crystal  symmetry  system  theory  remark  result  experiment
BaLaNi2P2  P-3m1  -  TPSS  doubtful: it includes the strain energy of another functional's geometry  ΔE_f -0.98 eV atom⁻¹  -
YSeF  P63mc, no. 186  at the lattice parameters of BiSeF  DD-r2SCANH  -  calculated band gap 4.26 eV  -
Sr2RuAgSi2  P-4m2  -  DFT (PBEsol)  -  ρ 5.195 g/cc; mean nearest-neighbour distance 2.701 angstrom; cell length a 4.075 angstrom; unit-cell parameter c 8.477 angstrom; mean distance d_avg of the 4 nearest atoms from the Ag site 2.467 angstrom  -
chalcopyrite AlAgTe2  -  +0.8% (110) biaxial strain  DFT (PBEsol)  -  calculated band gap 1.07 eV  unstrained AlAgTe2 (chalcopyrite, I-42d): band gap 2.27 eV (direct)
Zn3Hg2S5  R3m, no. 160  -  mBJ  -  effective mass of electrons 0.22 mₑ  -
SnPb3Se4  Cmmm, no. 65  -  M05-2X  -  calculated minimum vertical band gap 2.405 eV  -
Ag5Si  P-62m  -  vdW-DF3-opt2  doubtful: it includes the strain energy of another functional's geometry  ΔE_f 0.11 eV atom⁻¹  -
MgInP  P3m1  -  PBEsol+D3  -  N(E) within ~0.2 eV of E_F 0.165 states/eV per atom; Fermi-surface average of v_F 7.234 10⁵ m/s  -
IrNb  P4/mmm, no. 123  -1.5% axial strain in the [100] direction  DFT (LDA)  -  N(E) within ~0.2 eV of E_F 0.814 states/eV per atom; Fermi-surface average of v_F 6.338 10⁵ m/s; strain energy E_s 4.598 meV/atom; uniaxial stress (+ tensile, − compressive) -6.045 GPa  -
AlInSc2N4  P2/m, no. 10  -  PET-OMAD-S (machine-learned potential)  -  bulk modulus K 207 GPa  -
Ga4AgRu2  I4/mmm, no. 139  -  PET-OMat-S (machine-learned potential)  -  G_Hill 39.11 GPa; aggregate Young's modulus Y (VRH) 106.3 GPa; C11 146.5 GPa; C12 129.8 GPa; C13 86.55 GPa; C33 231.5 GPa  -
hexagonal GaP  -  +1.5% (11-20) biaxial strain  PET-OMAD-S (machine-learned potential)  -  strain energy E_s 4.638 meV/atom; direction-averaged in-plane stress σ_ip (positive for tension) 2.405 GPa  -
Bi2Ba2O2Te3  C2/m, no. 12  -  r2SCAN+D3(BJ)  -  calculated minimum vertical band gap 1.571 eV  -
PtZrTiS6  P3m1, no. 156  -  r2SCAN+D3(BJ)  -  softest optical mode frequency at q = 0 (negative if unstable) 27.53 1/cm  -
MgCd2Zn5O8  P3m1  -  PET-OMat-S+D3(BJ) (machine-learned potential)  -  C44 29.43 GPa; Poisson's ratio (Hill) 0.369; v_L (polycrystal) 5.442 km s⁻¹; v_t (polycrystal) 2.480 km s⁻¹; Debye temperature from elastic constants 352.8 K  -
Ga3AlS2Se4  Cm, no. 8  -  PBEsol+D3(BJ)  doubtful: it includes the strain energy of another functional's geometry  Ga2SSe2–Al2SSe2 mixing energy (I41md endmembers as reference) 1.852 meV/atom  -
In2Pd2Co  P3m1, no. 156  -  WC  -  net magnetic moment μ 0.26 μB per atom  -
Al3Ni2Ru  P4/mmm, no. 123  -  DFT (PBEsol)  without LO-TO splitting  ω_max(Γ) 381 1/cm  -
ZnLaSi  P-6m2, no. 187  -  DFT (LDA)  -  cell volume per atom 21.2 Å^3/atom  -
CuAu-ordered GaAlN2  -  -  DFT (r2SCAN)  -  lattice thermal conductivity (κ_xx + κ_yy + κ_zz)/3 at 300 K 150.2 W m⁻¹ K⁻¹; basal-plane (⊥ c) lattice thermal conductivity at T = 300 K 164.2 W m⁻¹ K⁻¹; orientation-averaged phonon thermal conductivity at 300 K for isotopically pure material 160.8 W m⁻¹ K⁻¹  -
ZnBeTe2  Cm, no. 8  -  DFT (r2SCAN)  -  ρ 5.371 g/cc; mean nearest-neighbour distance 2.500 angstrom; cell length a 13.77 angstrom; b-axis length 4.154 angstrom; unit-cell parameter c 7.230 angstrom; interaxial angle β in the conventional cell 99.75 degrees  -
Pt3Sc2Ca  P4/mmm, no. 123  -  MACE-MPA-0 (machine-learned potential)  -  cell volume per atom 19.1 Å^3/atom  -
Hf3S3Se2Te  R3  -  PET-OMAD-S+D3(BJ) (machine-learned potential)  -  C44 20.99 GPa; Poisson's ratio (Hill) 0.207  -
Pd2Mo  Immm, no. 71  at the lattice parameters of TiPd2  HISS  -  N(E) within ~0.2 eV of E_F 0.531 states/eV per atom; Fermi-surface average of v_F 4.982 10⁵ m/s  -
Pb2SrO2I2  C2/m, no. 12  -  vdW-DF-cx  -  Debye temperature from elastic constants 154.8 K  -
ZnPtHfMg  F-43m, no. 216  -  MACE-MPA-0 (machine-learned potential)  without LO-TO splitting  ω_max(Γ) 256 1/cm  -
GaRu5  Cmmm, no. 65  -  DFT (PBEsol)  -  ΔE_f 0.06 eV atom⁻¹  -
Bi2Sn2Te5  Cm, no. 8  -  hybrid DFT (HSE06)  -  cell volume per atom 35.2 Å^3/atom  -
Cd7S2Se3Te2  R3m, no. 160  -  PET-MAD-S 1.6+D3(BJ) (machine-learned potential)  -  cell volume per atom 29.0 Å^3/atom  -
zinc-blende ZnS  F-43m  -3% biaxial strain in the (111) plane  DFT (PBEsol)  -  softest optical mode frequency at q = 0 (negative if unstable) 296.3 1/cm; lattice thermal conductivity (κ_xx + κ_yy + κ_zz)/3 at 300 K 43.01 W m⁻¹ K⁻¹; basal-plane (⊥ c) lattice thermal conductivity at T = 300 K 40.55 W m⁻¹ K⁻¹; lattice contribution to the c-axis thermal conductivity at 300 K 47.93 W m⁻¹ K⁻¹; orientation-averaged phonon thermal conductivity at 300 K for isotopically pure material 50.29 W m⁻¹ K⁻¹  unstrained ZnS (F-43m): thermal conductivity 27 W/(m K) (300 K); unstrained ZnS (zincblende, F-43m): thermal conductivity 0.26 W/(cm K) (300 K)
Zn5S2Se2Te  Imm2, no. 44  -  DFT (PBEsol)  doubtful  average electronic part of the relative permittivity 7.329; lattice thermal conductivity (κ_xx + κ_yy + κ_zz)/3 at 300 K 10.46 W m⁻¹ K⁻¹; orientation-averaged phonon thermal conductivity at 300 K for isotopically pure material 10.83 W m⁻¹ K⁻¹; n_avg (long-wavelength limit, mean over directions) 2.707  -
Mg4As2O  I4/mmm, no. 139  -  TPSS  -  ΔE_f -1.26 eV atom⁻¹  -